Compound	Space group	Case	experimental value	Method	Calculated band gap [eV]
C1 Si1	P3m1, #156	-2.4% biaxial strain in the (10-10) plane	unstrained C1 Si1 (phase not stated): band gap = 2.9 eV	HSE06@PBE	2.48
Ge1 Pt2 Si1	Pmc2₁, #26	+2% biaxial strain in the (001) plane	-	PW91	0.00
Hf1 O8 Ti1 Zr2	I4̄2m, #121	+2.25% biaxial strain in the (001) plane	-	B3LYP	5.22
WTaS4	R3m	-	-	vdW-DF	0.00
Pb1 Si3	P3m1, #156	-	-	vdW-DF-C09	0.00
W2C	P-31m	-0.75% biaxial strain in the (0001) plane	unstrained W2C (hexagonal): band gap = 0 eV (a metal, no gap)	optB86b-vdW	0.00
CdSnO3	R32	-	CdSnO3 (Pnma): optical gap = 3.0 eV (at an unstated temperature)	HSEsol	2.00
Al2 B1 N4 Sc1	P3m1, #156	-	-	HSE06	3.59
N2 O3 Rb2 S3	Pm, #6	-	-	revPBE	1.17
Cu1 F6 Sn1	R3̄, #148	-2% uniaxial strain along [0001]	-	PBE	0.00
InAlO3	R3c	-	-	GW (G0W0@PBE)	4.16
As1 F6 K1 Rb2	Fm3̄m, #225	on the lattice of Rb2KInF6	-	r2SCAN	4.98
SnSi4C5	I-4m2	-	-	LDA	1.11
As1 Hg1 I2 N1	Amm2, #38	at 6 GPa	-	vdW-DF-cx	0.59
Y2MgSnO6	P4/mmm	-	-	PBEsol	2.30
Al4 Mg1 O8 Zn1	F4̄3m, #216	-	-	HSE06@PBE	6.14
Ni2 O3 Pb1	Cmmm, #65	-	-	r2SCAN	0.00
Al13 Os4	C2/m, #12	+3.6% shear strain between [001] and [010]	unstrained Al13 Os4 (C2/m): band gap = 0 eV (a metal, no gap)	PBEsol	0.00
Ge1 O6 Si2	C222, #21	-	-	PBE	4.43
Al1 Ga2 In1 O6	Cm, #8	-2% uniaxial strain along [001]	-	PBE	2.10
Bi1 Sb1 Se2 Te1	-	two-dimensional crystal, +1% biaxial strain in its plane	-	SCAN	0.89
Mo2 Pt6 W1	C2/m, #12	-1.6% uniaxial strain along [001]	-	SCAN	0.00
O2 Zr1	P4₂/nmc, #137	-	band gap = 5.8 eV (tetragonal)	r2SCAN	4.57
As1 In2 P1	P4̄m2, #115	-	-	GW (G0W0@PBE)	0.74